Simulation summary

According to DFT (PBEsol), Li2BaSnO4 (I-42m) has a density of 5.027 g/cm³, a mean distance to the nearest neighbour of 2.082 Å, a lattice constant a of 5.523 Å, a lattice constant c of 7.231 Å and a mean distance from the Sn site to its 4 nearest neighbours of 1.977 Å.
At the G0W0+BSE level, trigonal MgGa$_{2}$SnO$_{6}$ (P$\bar{3}$m1, No. 164) shows a reflectance at 589 nm of 9.503 % and a refractive index at 589 nm of 1.891.
According to HSE06 hybrid DFT, tetragonal C$_{5}$H$_{12}$S$_{4}$ (I$\bar{4}$, No. 82) has a theoretical band gap of 5.6 eV.
At the DFT (PBEsol) level, rhombohedral TiNb$_{3}$C$_{3}$ (R3m, No. 160) shows a formation energy of -0.7 eV/atom.
At the GW (G₀W₀@PBE) level, trigonal Cd$_{3}$Mg$_{3}$SSe$_{5}$ (P3m1, No. 156) shows a theoretical smallest direct gap of 2.264 eV.
At the r2SCAN meta-GGA level, Ti5CrMn6 (Immm) (at 10 GPa) shows a volume of 12 Å³/atom.
According to HSE06 hybrid DFT, LuSF (R-3m) (+2.25% shear strain between [0001] and [11-20]) (remark: doubtful) has a mean electron effective mass of 0.53 m_e.
At the r2SCAN meta-GGA level, Ru2As3P (Pm) (-2.4% biaxial strain in the (001) plane) shows a volume of 16 Å³/atom.
At the PET-OMat-S (machine-learned potential) level, tetragonal BaSrZrTaO$_{6}$ (P4/nmm, No. 129) shows a volume of 14 Å³/atom.
At the vdW-DF3-opt1 level, monoclinic Li$_{3}$MgRu$_{4}$Zn$_{4}$ (Cm, No. 8) shows a density of states within about 0.4 eV of the Fermi level of 0.502 states/eV per atom.
According to r2SCAN meta-GGA, monoclinic Hf$_{5}$Au (C2/m, No. 12) has a density of 14.19 g/cm³, a mean distance to the nearest neighbour of 2.956 Å, a lattice constant a of 10.76 Å, a lattice constant b of 3.251 Å, a lattice constant c of 7.900 Å and a β of the conventional cell of 112.7 °.
At the DFT-LDA level, trigonal CsTlZn$_{2}$P$_{2}$ (P$\bar{3}$m1, No. 164) shows a shear modulus (Hill average) of 28.39 GPa, a Young's modulus (Hill average) of 71.40 GPa, an elastic constant C11 of 117.0 GPa, an elastic constant C12 of 43.67 GPa, an elastic constant C13 of 21.24 GPa and an elastic constant C33 of 63.70 GPa.
In the lab, NbSe2 (P63/mmc) shows a volume of 21.44 Å³/atom (diffraction). According to r2SCAN+D3(BJ), 2H-niobium(IV) selenide has a volume of 22 Å³/atom.
At the HSE06 hybrid DFT level, rhombohedral Mg$_{3}$Pb$_{4}$S$_{7}$ (R$\bar{3}$m, No. 166) (sheared by +1.5% between the [1$\bar{1}$00] and [0001] axes) shows a mean distance to the nearest neighbour of 2.793 Å, a shortest distance from Pb to its first shell of neighbours of 2.916 Å and a longest distance from Pb to its first shell of neighbours of 2.969 Å.
According to SevenNet-l3i5 (machine-learned potential), tetragonal Sr$_{2}$NaAuO$_{4}$ (P4/mmm, No. 123) has a shear modulus (Hill average) of 39.39 GPa, a Young's modulus (Hill average) of 99.99 GPa, a Poisson's ratio (Hill average) of 0.269, a longitudinal speed of sound in a polycrystal of 4.500 km/s, a transverse speed of sound in a polycrystal of 2.529 km/s and an elastic Debye temperature of 336.2 K.
At the rev-vdW-DF2 level, PtNb2Se6 (C2/m) shows a volume of 22 Å³/atom.
At the SCAN+rVV10 level, B5PN2Sb2 (I-4m2) shows a volume of 11 Å³/atom.
According to PET-OMat-S (machine-learned potential), orthorhombic PbHgSeTe (Pmm2, No. 25) (remark: without LO-TO splitting) has a highest zone-center phonon frequency of 125 cm-1.
At the r2SCAN meta-GGA level, tetragonal Ga2PtNiN (P4/mmm) (under an applied pressure of 10 GPa) shows an elastic constant C33 of 434.9 GPa, an elastic constant C44 of 7.34 GPa and a Poisson's ratio (Hill average) of 0.439.
According to MACE-MPA-0 (machine-learned potential), cubic RhZn$_{7}$ (Fm$\bar{3}$m, No. 225) (in the RhPd$_{7}$ lattice) has a bulk modulus of 67 GPa.
At the DFT-LDA level, orthorhombic CH$_{2}$ClI (Pna2$_{1}$, No. 33) shows a theoretical band gap of 3.4 eV.
When Ge3Bi2Te6 (R3m) at ambient pressure is measured, the volume is 28.37 Å³/atom (diffraction). At the optPBE-vdW level, rhombohedral Ge$_{3}$Bi$_{2}$Te$_{6}$ (R3m, No. 160) (under 4 GPa) shows a volume of 29 Å³/atom.
At the DFT-LDA level, orthorhombic CoPt$_{2}$Cu$_{3}$ (Pmmm, No. 47) (biaxial ε$_{∥}$ = +0.5%, (001) plane) (remark: doubtful) shows a magnetocrystalline anisotropy (positive for an easy axis) of 0.056 meV/atom and a magnetocrystalline anisotropy per volume (positive for an easy axis) of 0.729 MJ/m³.
According to DFT-LDA, Ir2NbVO8 (Pmmm) has a formation energy of -2.1 eV/atom.